## BaSr4O5 [R-3m]
DFT-r2SCAN results
G-modulus: 48 GPa
Young's modulus (Y): 122 GPa

## Sc16PoTe8S15 [No. 35]
DFT-HSE06 results
mean atomic volume: 25.4 Å³ per atom

## AlF3 [No. 65]
DFT-r2SCAN results
mean atomic volume: 13.8 Å³ per atom
expt.: AlF3 (R-3c): volume = 10.90 Å³/atom (diffraction)

## CoInGaO4 [P2/m]
DFT-HSE06 results
E_form: -1.73 eV/atom

## BaCeO3 [Pnma]
DFT-r2SCAN results
bulk modulus: 120 GPa

## TiV5W3Ag [No. 129]
DFT-r2SCAN results
mean atomic volume: 14.7 Å³ per atom

## YPdAu(1 1 0) [No. 107]
DFT-r2SCAN results
surface energy σ: 1.00 J m⁻²

## BaCaMgTe3 [No. 63]
r²SCAN+rVV10 results
mean atomic volume: 34.1 Å³ per atom

## CsCuSnO3 [No. 63]
DFT-HSE06 results
calculated bandgap: 1.83 eV

## Ba7Sc6Al2O19 [No. 194]
DFT-HSE06 results
calculated smallest direct gap: 3.82 eV

## Hf3Zr2TaC4N2 [Pmma]
DFT-PBEsol results
E_form: -1.28 eV/atom

## Sr7Ag7CuCd(AsO4)8 [No. 8]
r²SCANh results
E_form: -1.74 eV/atom